Simulation summary

| formula | symmetry | system | functional | remark | result | measured |
|---|---|---|---|---|---|---|
| BaTa2Se6 | P-31m, No. 162 | - | GGA-PBEsol | - | second-order elastic constant C11 70.48 GPa; second-order elastic constant C12 53.77 GPa; second-order elastic constant C13 21.30 GPa; second-order elastic constant C33 34.28 GPa; second-order elastic constant C44 7.78 GPa | - |
| KLiSeO4 | F-43m, No. 216 | - | MACE-MPA-0+D3(BJ) (machine-learned potential) | - | lowest Γ-point phonon frequency excluding acoustic modes (imaginary reported as negative) -150.8 cm⁻¹ | - |
| SrZnO2 | P3121 | - | BEEF-vdW | - | Debye temperature (elastic) 318.8 K | - |
| Cs2AgTlCl5F | I4mm, No. 107 | - | r2SCAN+SOC | - | formation energy -1.60 eV atom⁻¹ | - |
| HfZrNiGa3 | R3m | - | r²SCAN | - | atomic volume 15.9 Å3/atom | - |
| Ba2V3O9 | P21, No. 4 | +2.25% uniaxial strain along [001], other dimensions held | r2SCAN+D3(BJ)-ATM | - | magnetic moment 0.07 μB/atom | - |
| TaWS3Se | P3m1, No. 156 | - | r2SCAN+D3(BJ) | - | atomic volume 19.3 Å3/atom | - |
| RhPt | P4/mmm, No. 123 | - | OFR2 | doubtful | ⟨vF⟩ 3.923 10⁵ m/s | - |
| Ca2CdO3 | Immm, No. 71 | - | SCAN+rVV10 | - | calculated band-gap energy 2.62 eV | - |
| Al5P2As3 | I-4m2, No. 119 | -1% biaxial strain in the (110) plane | r²SCAN | - | total (electronic + ionic) dielectric constant 9.9 | - |
| BaCN2 | R-3m | +1% biaxial strain in the (0001) plane, other dimensions held | HSE | - | calculated minimum direct energy gap 5.023 eV; strain energy per atom 1.012 meV per atom; half-trace of the in-plane stress tensor (compression negative) 0.995 GPa | - |
| Ti3Se | Cmcm, No. 63 | - | HSEsol | - | density of electronic states g(E) within roughly 0.2 eV on either side of the Fermi level 0.371 states/eV per atom | - |
| wadsleyite (Mg2SiO4) | Imma, No. 74 | - | rigid-ion Morse (force field) | - | atomic volume 9.9 Å3/atom | volume = 9.63 Å³/atom (diffraction) |
| Hf2MoIn | P4/mmm, No. 123 | at 2 GPa | optB86b-vdW | - | density of electronic states g(E) within roughly 0.2 eV on either side of the Fermi level 0.560 states/eV per atom; ⟨vF⟩ 4.260 10⁵ m/s | - |
| Ta3Pb | Cmcm | - | PET-OMat-S (machine-learned potential) | - | lowest Γ-point phonon frequency excluding acoustic modes (imaginary reported as negative) 55.15 cm⁻¹ | - |
| In3GaAl2As6 | P-4m2, No. 115 | - | GGA-PBEsol | - | polycrystalline transverse sound velocity 2.548 km s⁻¹; Debye temperature (elastic) 287.8 K | - |